r2SCAN0 predicts that cesium silver bismuth bromide (space group Fm-3m, #225) has an elastic stiffness coefficient c33 of 41.2 GPa, an elastic stiffness coefficient c44 of 7.9 GPa and an elastic stiffness coefficient c66 of 7.9 GPa. In experiments on it, the C44 is 10.1 GPa (single crystal, 293 K, Brillouin light scattering). HSE06+D3 predicts that spinel ZnFe2O4 (space group Fd-3m) has an elastic stiffness coefficient c33 of 265 GPa, an elastic stiffness coefficient c44 of 102 GPa and an elastic stiffness coefficient c66 of 102 GPa. In the lab, it shows a C44 of 75.9 GPa (single crystal, 0 K, ultrasound velocity). PBE0 predicts that sillenite-type Bi12O20Ti has an elastic stiffness coefficient c33 of 119 GPa, an elastic stiffness coefficient c44 of 18.9 GPa and an elastic stiffness coefficient c66 of 18.9 GPa. As measured, it has a C44 of 24 GPa (295 K). PBE0 gives chalcopyrite copper aluminum disulfide an elastic stiffness coefficient c33 of 116 GPa, an elastic stiffness coefficient c44 of 50.5 GPa and an elastic stiffness coefficient c66 of 49.6 GPa.